Na<sub>2</sub>Be<sub>3</sub>Al<sub>2</sub>F<sub>14</sub> (P-1); r2SCAN+rVV10 (remark: without LO-TO splitting); highest-frequency Γ mode without LO–TO splitting: 955 cm⁻¹
SrBeAsH (P3m1), temperature: 300; self-consistent phonons (a learned potential corrected by r2SCAN, on DFT's structure as the potential relaxed it when warm); lowest static phonon frequency in the supercell at room temperature (SCPH, r2SCAN-corrected potential): 53 cm⁻¹; static frequency of the softest cell-doubling mode at room temperature (SCPH, r2SCAN-corrected potential): 93 cm⁻¹; lowest static optical phonon frequency at Γ (SCPH, r²SCAN-corrected potential, 300 K): 141 cm⁻¹; SCPH static frequency of the lowest Γ-point optical mode (if polar) at room temperature with an r2SCAN-corrected MLIP: 141 cm⁻¹; degree of anharmonicity at room temperature (SCPH, machine-learned potential corrected to r2SCAN): 0.32; SCPH atomic volume at room temperature using an r2SCAN-corrected potential: 16.66 Å^3/atom
BePdS<sub>2</sub> (P4<sub>2</sub>/mmc); HSE06; calculated band gap E<sub>g</sub>: 1.7 eV
H<sub>2</sub>O (Pca2<sub>1</sub>); r2SCAN+rVV10; density: 1.64 g/cm^3; energy relative to the most stable decomposition products: 6 meV/atom; cohesive energy of the solid: 3.57 eV atom⁻¹ [experiment: H2O (hexagonal, P63/mmc): cohesive energy = 3.3365 eV per atom (0 K); H2O (ice Ih (hexagonal), P63/mmc): density = 0.92 g/cm³]
LaAgSb<sub>2</sub> (I4/mmm); r2SCAN+rVV10; density: 7.70 g/cm^3; cohesive energy of the solid: 4.10 eV atom⁻¹; density of states at the Fermi energy: 0.211 per eV per atom
Lu<sub>4</sub>RuOs (P4/mmm); r2SCAN; total magnetic moment per atom: 0.0 μB per atom
C<sub>4</sub>H<sub>2</sub>N<sub>2</sub>S<sub>2</sub> (P-1); HSE06+D3; total magnetic moment per atom: 0.0 μB per atom
Li<sub>4</sub>UO<sub>5</sub> (I4/m); r2SCAN; average volume per atom: 10 Å^3/atom
Li<sub>6</sub>SiAs (P-6m2); r2SCAN+rVV10; average volume per atom: 16 Å^3/atom
NH<sub>4</sub>AgCl<sub>4</sub> (P-4); vdW-DF-cx; E<sub>form</sub>: -0.5 eV atom⁻¹
Sb2SiO5 (C2/c); r2SCAN+rVV10; static dielectric constant ε<sub>0</sub>: 17
rhombohedral BiAlO<sub>3</sub>; HSE06; total magnetic moment per atom: 0.0 μB per atom
RbCd<sub>4</sub>As<sub>3</sub> (R-3m); r2SCAN+rVV10; E<sub>form</sub>: -0.3 eV atom⁻¹
KAu<sub>2</sub>P (P4/nmm); r2SCAN+rVV10 (remark: without LO-TO splitting); highest-frequency Γ mode without LO–TO splitting: 307 cm⁻¹
ZrRhSb (P6<sub>3</sub>mc); r2SCAN; average volume per atom: 20 Å^3/atom
(NO)(BF<sub>4</sub>) (Cm); optB86b-vdW; E<sub>form</sub>: -2.0 eV atom⁻¹
Ba<sub>3</sub>GeSeS<sub>4</sub> (R3m); rev-vdW-DF2; energy relative to the most stable decomposition products: 27 meV/atom
CsScIn<sub>4</sub>Te<sub>8</sub> (C2/m); r2SCAN+rVV10; density: 5.66 g/cm^3; cohesive energy of the solid: 3.26 eV atom⁻¹
KCoO<sub>2</sub> (I-42d); r2SCAN+U; calculated min. direct gap: 1.30 eV
CaTi2N3 (P-3m1); PBEsol with the coupling to phonons; electronic specific heat coefficient γ: 6.35 mJ/(mol K²)
V<sub>3</sub>CAs (Cmcm); r2SCAN; total magnetic moment per atom: 0.0 μB per atom
HgCrO<sub>4</sub> (Imma), spin-unpolarized; r2SCAN+rVV10; E<sub>form</sub>: -1.3 eV atom⁻¹
Na<sub>4</sub>BaTe<sub>2</sub> (R-3m); r2SCAN+rVV10; density: 3.03 g/cm^3; energy relative to the most stable decomposition products: 89 meV/atom; cohesive energy of the solid: 2.67 eV atom⁻¹; density of states at the Fermi energy: 0.13 per eV per atom
Cu<sub>3</sub>AsS<sub>4</sub> (Pmn2<sub>1</sub>); r2SCAN+rVV10, averaged at 300 K; avg. m<sub>h</sub>*: 0.93 m_e
SbF<sub>3</sub> (P2<sub>1</sub>/m); r2SCAN+D3; average volume per atom: 16 Å^3/atom [experiment: SbF3 (Ama2): volume = 16.76 Å³/atom (diffraction)]
Mn<sub>3</sub>GeSeS<sub>3</sub> (R3m); r2SCAN+rVV10; largest atomic magnetic moment: 4.32 μB; μ<sub>0M</sub>: 0.00 T; energy gain of the FM state over the most stable alternative spin configuration: -102 meV per magnetic atom
SnClF (P2<sub>1</sub>2<sub>1</sub>2<sub>1</sub>); r2SCAN+rVV10; total magnetic moment per atom: 0.0 μB per atom
RbKCu<sub>2</sub>H<sub>4</sub> (P2/c); r2SCAN's bands fitted to HSE06's (with spin-orbit coupling); HSE06+SOC band gap of the bands used (negative for band overlap): 2.46 eV
Ba<sub>2</sub>Mn<sub>2</sub>SbPF<sub>2</sub> (P4mm); r2SCAN; total magnetic moment per atom: 0.0 μB per atom
RbAuBr<sub>3</sub> (C2/m); r2SCAN+rVV10; electron effective mass: 0.21 m_e
CaZrTcH<sub>6</sub> (F-43m); isotropic Eliashberg theory in PBEsol; superconducting transition temperature from isotropic Eliashberg theory: 13.3 K
RbBr2F (Pmc21); r2SCAN; average volume per atom: 31 Å^3/atom